First-principles data

Within hybrid DFT (HSE06), HfZr2Ru3Co3Al3 [Imm2] is found to have a volume of 14 Å³/atom. orthorhombic intermetallic TiCoIr [Imma] was studied in DFT (r2SCAN), where its volume equals 14 Å³/atom. Within DFT (r2SCAN), orthorhombic Ti₅SiCN₃ [Imm2] is found to have a volume of 11 Å³/atom. orthorhombic intermetallic Ba₂ZnBi₂ [Cmc2₁] was studied in DFT (PBEsol), where its volume equals 37 Å³/atom. When Ba2ZnBi2 (Ibam) is measured, the volume is 36.96 Å³/atom (200 K, diffraction). Within PET-OMAD-S (machine-learned potential), tetragonal intermetallic PdCu₄ [I4/m] is found to have a volume of 12 Å³/atom. When PdCu4 (P42/m) is measured, the volume is 12.44 Å³/atom (diffraction). Within PET-MAD-S 1.6 (machine-learned potential), monoclinic intermetallic Ru₂Rh₃Pt₄ [C2/m] is found to have a volume of 14 Å³/atom. tetragonal ReRa₂AgS₅O [I4mm] was studied in DFT (r2SCAN), where its volume equals 23 Å³/atom. Within MS1, orthorhombic NbRb₃S₂Te₂ [Fmm2] is found to have a volume of 41 Å³/atom. Within DFT (r2SCAN), Pd2AuBi4 [R-3m] is found to have a volume of 25 Å³/atom. Within DFT (r2SCAN), orthorhombic Hg₄MgSeTe₄ [Imm2] is found to have a volume of 34 Å³/atom. orthorhombic intermetallic Mo₂Rh₄CoNi [Ima2] was studied in DFT (PBEsol), where its volume equals 13 Å³/atom. monoclinic Al₄Te₃S₃ [Cm] was studied in DFT (PBEsol), where its volume equals 27 Å³/atom. Within DFT (PBEsol), Ta2CrFeRu2 [C2/m] is found to have a volume of 14 Å³/atom. Within BLYP, monoclinic Ti₆C₃SO [C2] is found to have a volume of 13 Å³/atom. La5Ag4Al [P4/mmm] was studied in DFT (r2SCAN), where its volume equals 28 Å³/atom. Within CAM-B3LYP, tetragonal sodium gallium aluminum oxide Na₂GaAlO₄ [I4̄] is found to have a volume of 13 Å³/atom. orthorhombic intermetallic NbV₂W₉ [Immm] was studied in r²SCAN+SOC, where its volume equals 16 Å³/atom. Within DFT (PBEsol), orthorhombic tantalum vanadium silicide TaV₂Si₆ [C222] is found to have a volume of 13 Å³/atom. cubic intermetallic VMo [Pm3̄m] was studied in DFT (PBEsol), where its volume equals 14 Å³/atom. NaLi3PtO4 [Cm] was studied in DFT (PBEsol), where its volume equals 11 Å³/atom. Within DFT (r2SCAN), tetragonal intermetallic Nb₂MnPd [P4/mmm] is found to have a volume of 15 Å³/atom. Within DFT (PBEsol), Ta5Mo2 [R-3m] is found to have a volume of 17 Å³/atom. Within DFT (r2SCAN), monoclinic strontium copper germanide Sr₂CuGe₂ [C2/m] is found to have a volume of 25 Å³/atom. Within r²SCAN+D3(BJ), Ca4Rh4SnSi2GeN4 [Pm] is found to have a volume of 16 Å³/atom.